First-principles data

Calculations on ZnHg4S5 (space group P3m1) with PET-OMAD-S (machine-learned potential) yield an elastic stiffness c44 of 13.52 GPa, a polycrystalline Poisson's ratio ν (Hill average) of 0.380, a v_L (polycrystal) of 3.357 km/s, a polycrystalline shear wave velocity of 1.475 km/s and a Debye temperature from elastic constants of 171.8 K. With r2SCAN meta-GGA, we obtain for Rh1 Si5 U1 (space group P4/mmm) a lowest ω_opt(Γ) (< 0 if imaginary) of -64.83 cm-1. Calculations on Au5 Ge1 Pb1 (space group P4/mmm) with DFT (PBEsol) yield a cell volume per atom of 19.3 Å³ per atom. Calculations on C2 In2 Nb1 Zr3 (space group P3m1) with r2SCAN meta-GGA yield a density ρ of 7.277 g cm⁻³, a mean nearest-neighbor separation of 2.480 Å, an a-axis lattice constant of 3.315 Å, a unit-cell edge length c of 14.87 Å and an average nearest-neighbor distance at the 3-coordinate Nb site of 2.226 Å. With GLLB-SC, we obtain for Sc2S2Te (space group Immm) (+3% biaxial strain in the (001) plane, other dimensions held) a directional harmonic mean hole mass ⟨1/m_h*⟩⁻¹ of 0.363 m_0. With WC, we obtain for CsAu (space group Pm-3m) a calculated E_g of 0.79 eV. As measured, it has an optical gap of 2.6 eV (optical absorption). Calculations on C1 Ge3 Sn2 (space group P3m1) with MACE-MPA-0 (machine-learned potential) yield a heat of formation of 0.38 eV per atom. With PET-OMat-S (machine-learned potential), we obtain for Co1 Mn4 Ta5 (space group P4/mmm) a cell volume per atom of 14.4 Å³ per atom. Calculations on C6H18Cr2N12 (space group R-3) (under 1 GPa) with HSE06 hybrid DFT (remark: doubtful) yield a directional harmonic mean hole mass ⟨1/m_h*⟩⁻¹ of 5.204 m_0. Calculations on Cd3 Mg1 S10 Zn6 (space group Pm) with DFT (PBEsol) yield a directional harmonic mean hole mass ⟨1/m_h*⟩⁻¹ of 0.491 m_0. Calculations on F6 Rb3 Sb1 (space group R3) with HSE06 hybrid DFT yield a heat of formation of -2.68 eV per atom. Calculations on Mn2N (dimanganese nitride) (space group P-31m) with DFT (PBEsol) (remark: without LO-TO splitting) yield a top zone-centre optical mode of 626 cm-1. Calculations on Ca1 Sn2 Te3 (space group Immm) with WC yield an electron effective mass of 0.13 m_0. Calculations on Cr1 Ir6 Ru2 (space group C2/m) with MACE-MPA-0 (machine-learned potential) yield a heat of formation of -0.07 eV per atom. Calculations on Co2 Li1 Si1 (space group Fm-3m) (at the lattice parameters of Co2FeSi) with r2SCAN meta-GGA yield a mean nearest-neighbor separation of 2.425 Å and an average nearest-neighbor distance at the 8-coordinate Li site of 2.425 Å. With PET-OMat-S (machine-learned potential), we obtain for Cu1 La1 Pd1 Zn1 (space group R3m) a Voigt–Reuss–Hill shear modulus of 26.89 GPa, a VRH Young's modulus of 71.52 GPa, an elastic stiffness c11 of 120.8 GPa, an elastic stiffness c12 of 56.71 GPa, an elastic stiffness c13 of 45.74 GPa and an elastic stiffness c33 of 98.88 GPa.